DFT results

orthorhombic Mg2Cu [#70], -1% axial strain in the [010] direction | PET-OMat-S (machine-learned potential) | volume per atom 17.9 Å^3/atom [measured: unstrained Mg2Cu (Fddd): volume 18.22 Å³/atom (diffraction)]
tetragonal RbAg3BrICl2 [#123] | GGA-PBEsol | volume per atom 26.9 Å^3/atom
rutile HfO2 | rSCAN | volume per atom 12.4 Å^3/atom [measured: HfO2 (P21/c): volume 11.53 Å³/atom (diffraction)]
monoclinic ordered In0.25Al0.75N [#8], -1.5% axial strain in the [010] direction | r²SCAN | volume per atom 11.5 Å^3/atom
orthorhombic Nb4Zn3Al6Si3 [#25] | PET-OMat-S (machine-learned potential) | volume per atom 15.5 Å^3/atom
monoclinic Y5InN6 [#12] | LDA | volume per atom 13.7 Å^3/atom
cubic Ti4Co7Ge6 [#229], P = 4 GPa | GGA-PBEsol | volume per atom 12.5 Å^3/atom
orthorhombic CaCdZn [#46], -1.5% (001) biaxial strain | GGA-PBE | volume per atom 23.7 Å^3/atom
monoclinic MgCdZn4O6 [#10], +1.6% (001) biaxial strain | r²SCAN | volume per atom 10.5 Å^3/atom
WSiC2 [R3m] | GGA-PBE | volume per atom 11.8 Å^3/atom
monoclinic Pb6SeTe5 [#10] | PET-OMAD-S (machine-learned potential) | volume per atom 32.6 Å^3/atom
monoclinic TiNb2TaC4 [#10], +2.4% (100) biaxial strain | PET-OMat-S (machine-learned potential) | volume per atom 11.4 Å^3/atom